formula, symmetry, system, experiment, theory, remark, result
orthorhombic CsAgCrTe2, "Cccm, No. 66", -, -, r²SCAN+rVV10, -, magnetic moment per atom 0.00 Bohr magnetons per atom
trigonal Mn4NI5, "P31m, No. 157", -, -, r²SCAN+U+rVV10, -, formation energy -0.66 eV per atom
tetragonal K2AgF4 (potassium tetrafluoroargentate(II)), "I4/mmm, No. 139", -, -, r²SCAN, -, density ρ 3.56 g/cm³; energy relative to competing phases 196 meV per atom; cohesive energy per atom 3.27 eV per atom; DOS at the Fermi level 0.41 per eV per atom
Cs2PbCrCl6, C2/c, -, -, "PBEsol+DMFT at 600 K, paramagnetic", -, largest screened local moment along one axis from paramagnetic DMFT 3.9 μ_B
rhombohedral AuSn2P2, "R-3m, No. 166", -, -, r²SCAN, -, formation energy -0.02 eV per atom
cubic Sr2SnSiO6, "Fm-3m, No. 225", -, -, r²SCANh, -, calculated energy band gap 3.72 eV
monoclinic Na3Ni4O8, "C2/m, No. 12", -, -, r²SCAN+U, -, formation energy -1.26 eV per atom
rhombohedral Lu3Y2AgAu4, "R-3m, No. 166", -, -, r²SCAN, -, magnetic moment per atom 0.00 Bohr magnetons per atom
monoclinic CoMnO3(OH), "Pm, No. 6", -, -, r²SCAN, -, formation energy -1.54 eV per atom
monoclinic Pb3BeO4, "P21, No. 4", -, -, HSE, -, calculated lowest direct bandgap 3.06 eV; density ρ 8.07 g/cm³; energy relative to competing phases 171 meV per atom
tetragonal EuS2, "I4/mcm, No. 140", -, -, r²SCAN+rVV10, the magnetic order is undecided, largest local moment 6.78 μ_B; μ_0M_s 1.24 T; Fermi-level spin polarization magnitude 100 %; energy of the lowest non-ferromagnetic order relative to the ferromagnetic state 4 meV per magnetic atom
trigonal Li2NiFe3F12, "P321, No. 150", -, -, r²SCAN+U, the magnetic order is undecided, magnetic moment per atom 0.22 Bohr magnetons per atom
Ti6PtGe, Pm-3, -, -, GGA-PBEsol, -, density ρ 7.46 g/cm³; DOS at the Fermi level 1.13 per eV per atom
Rb2CuAs, Cmcm, -, -, GGA-PBE, -, formation energy -0.31 eV per atom
orthorhombic VCr2C2, "Cmcm, No. 63", -, -, r²SCAN, -, density ρ 6.18 g/cm³; energy relative to competing phases 78 meV per atom; DOS at the Fermi level 0.60 per eV per atom
rhombohedral TmNi3In2, "R3m, No. 160", -, -, r²SCAN, -, density ρ 9.93 g/cm³; energy relative to competing phases 77 meV per atom; DOS at the Fermi level 0.57 per eV per atom
rhombohedral Ca4Mn3O7, "R3, No. 146", -, -, r²SCAN+U, -, largest local moment 4.28 μ_B; μ_0M_s 0.00 T; energy of the lowest non-ferromagnetic order relative to the ferromagnetic state -13 meV per magnetic atom
monoclinic MgCoO(AsO4), "C2/c, No. 15", -, -, r²SCAN+U, -, magnetic moment per atom 0.00 Bohr magnetons per atom
tetragonal BaVO2, "P4/mmm, No. 123", -, -, r²SCAN+U, -, density ρ 5.81 g/cm³; energy relative to competing phases 140 meV per atom
FeSnS3, Cc, element: Fe, -, r²SCAN+U+V (U and V by linear response), -, DFT+U+V bandgap Eg (r2SCAN functional) 1.09 eV
LaNi4Al, P-6m2, -, "LaNi4Al (alloy, P6/mmm): formation enthalpy = -283.2 kJ/mol, or -0.4892 eV/atom (298.15 K, solution calorimetry in HCl)", r²SCAN, -, formation energy -0.37 eV per atom
tetragonal Ag2Se (disilver selenide), "P4/nmm, No. 129", -, -, r²SCAN+D4, -, magnetic moment per atom 0.00 Bohr magnetons per atom
trigonal LiAgCrF6, "P312, No. 149", -, -, HSE, -, calculated lowest direct bandgap 2.12 eV; density ρ 3.87 g/cm³
tetragonal Zr9Ni11, "I4/m, No. 87", -, -, r²SCAN, -, density ρ 7.68 g/cm³; energy relative to competing phases 89 meV per atom; cohesive energy per atom 5.48 eV per atom; DOS at the Fermi level 0.58 per eV per atom
PbGeTeO6, P312, -, -, r²SCAN+rVV10, -, formation energy -1.50 eV per atom
orthorhombic UBr3Cl, "Imm2, No. 44", -, "UBr3Cl (phase not stated): formation enthalpy = -852.3 kJ/mol (single crystal, 298.15 K, solution calorimetry)", r²SCAN+rVV10, -, formation energy -1.75 eV per atom
orthorhombic Mg6Pd, "Cmcm, No. 63", -, "Mg6Pd (Mg6Pd intermetallic, F-43m): formation enthalpy = -189 kJ/mol (solution calorimetry in liquid Sn)", GGA-PBE, -, formation energy -0.24 eV per atom
NaSnP, P63mc, -, -, r²SCAN, -, volume per atom 25.6 Å^3/atom
orthorhombic CaB2C6, "Amm2, No. 38", -, -, r²SCAN, -, volume per atom 11.4 Å^3/atom
orthorhombic Ba2TaIrSe6, "Pnnm, No. 58", -, -, HSE, -, calculated energy band gap 1.01 eV
cubic CsPtPb, "F-43m, No. 216", -, -, r²SCAN, -, density ρ 7.49 g/cm³; cohesive energy per atom 3.27 eV per atom
K3(SeO4)F, I4/mcm, -, -, r²SCAN, -, calculated lowest direct bandgap 5.06 eV